Computed values

D023 hafnium trialuminide; DFT-PBEsol; ΔHf -0.4 eV atom⁻¹ [lab value: formation enthalpy = -148 kJ/mol (powder, 300 K, high-temperature direct drop calorimetry)]
FeRuS4 (space group P2/m, #10), under biaxial strain of +0.5% in the (010) plane; DFT (LDA); calculated Eg^dir 0.958 eV
Bi2FeAlO6 (space group R3), +1% biaxial strain in the (0001) plane; PET-OMat-S (machine-learned potential) (remark: not the ground state); mean atomic volume 12 Å³ per atom
AlNa3CSe (space group Ima2, #46), under biaxial strain of -1% in the (001) plane; DFT-PBEsol; lattice parameter a 5.675 angstrom; lattice parameter b 12.55 angstrom; c-axis length 6.645 angstrom; density ρ 2.623 g/cc; average nearest-neighbor distance 2.424 angstrom; shortest Se–neighbor distance in the first coordination shell 2.668 angstrom
Ni5Mn2Li3O12 (space group C2, #5); DFT-r2SCAN; maximum atom-resolved spin moment 2.960 Bohr magnetons
Zr2PbBaO6 (space group P4/mmm, #123), under biaxial strain of -0.5% in the (001) plane; DFT-PBE; lattice parameter a 4.189 angstrom; c-axis length 8.438 angstrom; density ρ 6.987 g/cc; average nearest-neighbor distance 2.270 angstrom; shortest Pb–neighbor distance in the first coordination shell 2.962 angstrom; distance from lead to the furthest atom in its first coordination sphere 2.965 angstrom
L10 NiCu (space group P4/mmm), +1.5% biaxial strain in the (100) plane; PET-OMAD-S (machine-learned potential); lowest Γ-point phonon frequency excluding acoustic modes (imaginary reported as negative) 181.5 cm⁻¹
rutile SnO2 (space group P42/mnm), +2% biaxial strain in the (001) plane, other dimensions held; DFT-PBE (remark: without LO-TO splitting); highest phonon wavenumber at q = 0 (without LO–TO splitting) 661 cm⁻¹ [lab value: unstrained SnO2 (rutile, P42/mnm): highest zone-centre phonon = 776 cm⁻¹ (single crystal, B2g, Raman)]
Al6P5As (space group P3m1, #156), 1 GPa; GFN1-xTB (tight binding); mean atomic volume 21 Å³ per atom
antiperovskite GaMn3C; DFT-r2SCAN; density of states within about 0.2 eV of the Fermi energy 0.821 states/eV per atom; spin polarization ratio near the Fermi energy -54.64 %; maximum atom-resolved spin moment 2.243 Bohr magnetons [lab value: ordered moment = 1.8 μB (for Mn, neutron diffraction)]
Pd5Pt5Ba2 (space group Cmmm, #65), (001) biaxial strain, ε∥ = -2.25%, ε⊥ = 0; DFT-PBEsol; density of states within about 0.4 eV of the Fermi energy 0.696 states/eV per atom; E(ε) − E(0) 22.99 meV per atom; mean biaxial stress (tension positive) -8.716 GPa
Al5N3P2 (space group R-3m, #166); DFT-PBE; calculated band-gap energy 0.0 eV